Calculated properties

We ran r2SCAN on Cd3ZnS2Te2 [R3m] and found that its formation energy is -0.67 eV/atom. We ran PET-OMAD-S (machine-learned potential) on γ-MoC (-2% biaxial strain parallel to (0001)) and found that its volume is 9.9 Å³/atom. When LaLuP<sub>2</sub> [P4/mmm] is calculated with HSE12s, the elastic constant C33 is 193.3 GPa, the elastic constant C44 is 47.13 GPa, the Poisson's ratio (Hill average) is 0.216, the longitudinal speed of sound in a polycrystal is 5.061 km/s, the transverse speed of sound in a polycrystal is 3.047 km/s and the elastic Debye temperature is 344.2 K. We ran BEEF-vdW on ZnIn<sub>3</sub>PTe<sub>2</sub>Se<sub>2</sub> [P1] and found that its formation energy is -0.43 eV/atom. In experiments on CsPbI3 (Pnma), a = 8.864, b = 12.484, c = 8.578 Å (295 K, diffraction, on the paper's own axes). When γ-CsPbI<sub>3</sub> is calculated with HSE06, the lattice constant a is 10.81 Å, the lattice constant b is 4.861 Å, the lattice constant c is 18.08 Å, the density is 5.040 g/cm³, the mean distance to the nearest neighbour is 3.340 Å and the shortest distance from Cs to its first shell of neighbours is 3.961 Å. When Sc<sub>3</sub>Rh<sub>2</sub>Ag [P4/mmm] is calculated with r²SCAN+rVV10, the volume is 17.6 Å³/atom. When CuPt-ordered InAlP2 [R3m] (-1% biaxial strain in the (0001) plane) is calculated with PET-OMat-S+D3(BJ) (machine-learned potential), the energy relative to the unstrained cell is 2.065 meV/atom and the mean in-plane stress, positive in tension is -1.527 GPa. We ran LDA on Cd3SnS3Se [R3m] and found that its computed band gap is 0.00 eV.